DFT results

formula	space group	system	functional	remark	result	experiment
GeO	P4/nmm	-	r2SCAN+rVV10	-	volume 13.6 Å³ per atom	-
Ag2I3	R-3c	at p = 8 GPa	PBE+D3(BJ)	-	density of states within about 0.2 eV of the Fermi level 0.804 states/eV per atom	-
Al3PAsSb	P3m1	-	PET-OMAD-S (machine-learned potential)	-	volume 23.9 Å³ per atom	-
Zr2SrBaO6	Amm2	-3% isotropic strain within the (100) plane	rigid-ion Morse (force field)	doubtful	energy relative to the unstrained cell 40.46 meV/atom; mean in-plane stress, positive in tension -16.07 GPa	-
SnO2	I4_1/amd	with the lattice vectors of TiO2	GW (G0W0 from PBE)	-	computed band gap 5.53 eV	unstrained SnO2 (tetragonal): band gap = 3.6 eV (bulk value)
Au3KS2	C2/m	ε = +2.25% along [001], all other strain components zero	r2SCAN	doubtful	hole mass (harmonic mean over directions) 0.364 m_e	-
AlGaSb2	Cm	-	PBEsol	-	mean electron mass 0.06 electron masses	-
wurtzite HgS	-	-	PET-OMat-S (machine-learned potential)	-	bulk modulus 50 GPa	HgS (P3221): bulk modulus = 19.4 GPa (powder, high-pressure X-ray diffraction to 20 GPa)
Ge2SeTe	P4/mmm	at p = 1.5 GPa	WC	-	computed band gap 0.00 eV	-
Co6HfGe6	P6/mmm	-	PBEsol	-	volume 12.8 Å³ per atom	-
SnVS4	P3m1	with the lattice vectors of VSnSe4	r2SCAN	-	density of states within about 0.2 eV of the Fermi level 0.497 states/eV per atom; spin polarisation near the Fermi level 97.98 %; largest spin moment on one atom 1.340 μB	-
MnKCO3F	P-6m2	-	r2SCAN+rVV10	not the ground state	net moment 0.71 μB per atom	-
CoPtSe2	R-3m	-	PBE	-	bulk modulus 100 GPa	-
ZnGaInO4	R3m	uniaxial strain ε = -0.75% along [1-100]	PBE	-	mean transverse strain 0.258 %	-
MgS2	P6_3/mmc	-	revPBE+D4	-	lowest optical phonon at the zone centre (negative if imaginary) 19.56 cm⁻¹	-
PtZrSSe3	-	sheet, +1.5% biaxial strain in its plane	PBE	doubtful	ionization potential 5.61 eV	-
κ-AlFe3C	Pm-3m	-	PBE	-	density of states within about 0.2 eV of the Fermi level 0.977 states/eV per atom; spin polarisation near the Fermi level -51.19 %; largest spin moment on one atom 1.019 μB	-
hexagonal AlYO3	P6_3/mmc	ε = -2.4% along [1-100], all other strain components zero	HSE06@PBE	-	computed smallest direct gap 5.921 eV	-
ZnCdSeTe	P3m1	+2.25% isotropic strain within the (11-20) plane	PBE	-	hole mass (harmonic mean over directions) 0.153 m_e; energy relative to the unstrained cell 6.933 meV/atom; mean in-plane stress, positive in tension 1.730 GPa	-
VSrKO4	Pnma	-1.5% isotropic strain within the (100) plane	PBE	-	volume 15.7 Å³ per atom	unstrained VSrKO4 (Pnma): volume = 15.30 Å³/atom (diffraction)
AlScO3	Cm	uniaxial strain ε = -1.6% along [100]	r2SCAN	-	energy relative to the unstrained cell 1.318 meV/atom; uniaxial stress, positive in tension -2.417 GPa	-
Cu3InO2	R-3m	at p = 2.5 GPa	PET-OMAD-S (machine-learned potential)	-	volume 14.7 Å³ per atom	-
NaAlSi	P4/nmm	on the lattice of NaAlGe	PW91	doubtful	density of states within about 0.2 eV of the Fermi level 0.129 states/eV per atom	-
cubic perovskite ZrBaO3	-	-	B3LYP	-	computed smallest direct gap 5.223 eV	smallest direct gap = 4.86 eV (cubic perovskite, UV-visible transmittance)
GeSb2Te4	-	sheet	rSCAN	doubtful	ionization potential 4.73 eV	-
Zr2VN	P63/mmc	on the lattice of Zr2AlN	PBEsol	-	mean distance to the nearest neighbour 2.443 Å; mean distance from the V site to its 12 nearest neighbours 3.075 Å	-
NaNO3	R32	+2.25% shear, axes [1-100] and [0001]	PBE	-	static permittivity 6.4	unstrained NaNO3 (R-3c): static permittivity = 5.2 (293 K)
AlGaS3	R32	-	LDA	-	energy of formation -0.97 eV per atom	-
SnTiBa2O6	Pmm2	-	HSE06	-	computed band gap 3.68 eV	-
Ga5P2AsSb2	Cm	uniaxial strain ε = -4.5% along [001]	PBEsol	-	energy relative to the unstrained cell 19.50 meV/atom; uniaxial stress, positive in tension -5.697 GPa	-
NbTaLiNaO6	R3	-	PBE	-	volume 11.8 Å³ per atom	-
CoTiGe	P-62m	-	LDA	-	density of states within about 0.2 eV of the Fermi level 0.850 states/eV per atom; largest spin moment on one atom 0.000 μB	-